First-principles data

Q: What does LDA give for SnHgS in No. 63 (remark: doubtful: it includes the strain energy of another functional's geometry)?
A: The formation enthalpy is -0.20 eV/atom.

Task: estimate the vdW-DF-cx result for TaPdCuIn in F-43m.
Answer: compression modulus 179 GPa

Q: What does HSE06 give for Ba2CaNAs in P4/mmm (on the lattice of Sr2CaNAs)?
A: The calculated E_gap is 0.00 eV.

Task: estimate the r2SCAN result for USbSe in No. 129.
Answer: V/N 26.4 Å3/atom
In experiments on USbSe (P4/nmm), the volume is 25.20 Å³/atom (diffraction).

Q: What does PBEsol+DMFT give for CaCoNiGe2 in I-4m2 (-3% biaxial strain in the (001) plane, other dimensions held)?
A: The largest lasting magnetic moment of any d shell in the paramagnetic regime is 0.270 Bohr magnetons, the highest instantaneous on-site magnetic moment of the d electrons is 1.397 Bohr magnetons and the quasiparticle mass enhancement is 1.344.

Task: estimate the r²SCAN+SOC result for cobalt digermanide in No. 136 (+2% biaxial strain in the (001) plane).
Answer: density of states N(E) averaged over approximately EF ± 0.2 eV 0.499 states/eV per atom

Task: estimate the HSE06 result for Cu₄PtSr in No. 187.
Answer: calculated E_gap 0.00 eV

Task: estimate the MACE-MPA-0 (machine-learned potential) result for KGdSSe in R3m.
Answer: Hill-averaged shear modulus GH 22.90 GPa, modulus of elasticity (Hill average) 56.42 GPa, elastic stiffness constant C11 76.92 GPa, elastic stiffness constant C12 18.75 GPa, elastic stiffness constant C13 17.78 GPa and elastic stiffness constant C33 56.35 GPa

Task: estimate the rev-vdW-DF2 result for ruthenium(VIII) oxide in No. 15 (+2% biaxial strain in the (001) plane).
Answer: calculated E_gap 2.36 eV

Task: estimate the PBEsol result for rock-salt cadmium(II) sulfide in No. 225 (at 5 GPa) (remark: doubtful: the gap is so narrow that the bands may be crossed or inverted).
Answer: calculated smallest direct gap 2.162 eV
Measurements on CdS (P63mc) at ambient pressure find a band gap of 2.4 eV (295 K).

Task: estimate the HSE06 result for CuSrSi₂ in No. 63.
Answer: formation enthalpy -0.32 eV/atom

Task: estimate the PBEsol result for InRuCa in No. 62.
Answer: density of states N(E) averaged over approximately EF ± 0.4 eV 0.872 states/eV per atom, Hill-averaged shear modulus GH 26.49 GPa, modulus of elasticity (Hill average) 71.35 GPa, Poisson's ratio from the Hill-averaged bulk and shear moduli 0.347, polycrystalline longitudinal elastic wave velocity vl 4.124 km s⁻¹ and vt (polycrystal) 1.997 km s⁻¹